DFT results

GeSiCSn [R3m] by rev-vdW-DF2 -> volume 18.4 Å³/atom
MnAlF5 [Immm] by LDA -> volume 11.7 Å³/atom; vs experiment: MnAlF5 (Cmcm): volume = 12.03 Å³/atom (diffraction)
HfZrVRe3 [P63mc] by PET-OMat-S (machine-learned potential) -> volume 17.2 Å³/atom
SrTiO3 [R3m], (11-20) biaxial strain, ε = +1.5% by PET-OMat-S+D3(BJ) (machine-learned potential) -> volume 12.3 Å³/atom; vs experiment: unstrained SrTiO3 (Pm-3m): volume = 11.85 Å³/atom (diffraction)
γ-Nb4N3 [I4/mmm], (001) biaxial strain, ε = -3.6% by PET-OMat-S (machine-learned potential) -> volume 11.6 Å³/atom
PtPdFe2 [C2/m] by PBE -> volume 14.2 Å³/atom
InAg3O2 [R-3m], at 7.5 GPa by PBEsol -> volume 16.5 Å³/atom
CaMgAsCl [Pmm2] by MS2 -> volume 24.4 Å³/atom
ordered Hf0.5Ti0.5S2 [Pc] by PET-OMat-S (machine-learned potential) -> volume 18.8 Å³/atom
wurtzite InP [P63mc] by PET-MAD-S 1.6 (machine-learned potential) -> volume 25.7 Å³/atom; vs experiment: InP (F-43m): volume = 25.41 Å³/atom (diffraction)
Mg3CdZn2O6 [Cm], +1.2% biaxial strain in the (001) plane by MACE-MPA-0 (machine-learned potential) -> volume 13.1 Å³/atom
Mn3PtPdNi [Pmm2] by PBE (remark: not the ground state) -> volume 14.3 Å³/atom
LiBiZr2Se6 [Pmm2], at 0.5 GPa by PBEsol -> volume 28.1 Å³/atom
CoZr3Ni2Si3 [P3m1], (0001) biaxial strain, ε = -2% by PBE -> volume 16.5 Å³/atom
ordered GaSb0.75As0.25 [Cm], (001) biaxial strain, ε = +2% by PBE -> volume 29.1 Å³/atom
ordered Ta0.25Nb0.75Se2 [P2/m], under uniaxial strain of -1.5% in the [100] direction by PBEsol -> volume 21.1 Å³/atom
TaO2H [P4/mmm] by SevenNet-0 (machine-learned potential) -> volume 15.2 Å³/atom
ZrP [Fm-3m] by PBEsol -> volume 17.9 Å³/atom; vs experiment: volume = 18.30 Å³/atom (diffraction)
Ta3NbAs3P [C2], +2.4% biaxial strain in the (001) plane by PET-MAD-S 1.6+D3(BJ) (machine-learned potential) -> volume 17.4 Å³/atom
CsAlSiO4 [Pnc2] by SevenNet-l3i5 (machine-learned potential) -> volume 17.1 Å³/atom; vs experiment: CsAlSiO4 (Pna21): volume = 16.22 Å³/atom (diffraction)
Co3NiCu [R3m] by EAM (force field) -> volume 11.2 Å³/atom
Mn2SeSO8 [Amm2], +1% biaxial strain in the (001) plane by r2SCAN -> volume 12.7 Å³/atom
Ti2Co2GeSi [P-6], under uniaxial strain of -1.5% in the [0001] direction by PBEsol -> volume 12.9 Å³/atom
WRe [Cmmm] by PBEsol -> volume 15.2 Å³/atom
B2 AuZn [Pm-3m] by LDA -> volume 14.9 Å³/atom; vs experiment: volume = 15.58 Å³/atom (diffraction)
Y8O8STe3 [P4/mmm], at 4 GPa by PBEsol -> volume 17.3 Å³/atom
Cu2HgSiO4 [P-3m1] by SevenNet-l3i5 (machine-learned potential) -> volume 12.5 Å³/atom
YTaO4 [P-4m2] by PBE -> volume 11.6 Å³/atom; vs experiment: YTaO4 (P2/c): volume = 12.21 Å³/atom (diffraction)
Sr2FeNiO6 [Fm-3m] by PET-OMat-S (machine-learned potential) -> volume 11.8 Å³/atom
Pb2HfZrO6 [P4/mmm] by SevenNet-0 (machine-learned potential) -> volume 14.6 Å³/atom
SrCaTi2O6 [I-42m], -2.4% biaxial strain in the (001) plane by PBEsol -> volume 11.0 Å³/atom
SnGe4SeTe4 [R3m], under uniaxial strain of -0.75% in the [0001] direction by PBEsol -> volume 26.2 Å³/atom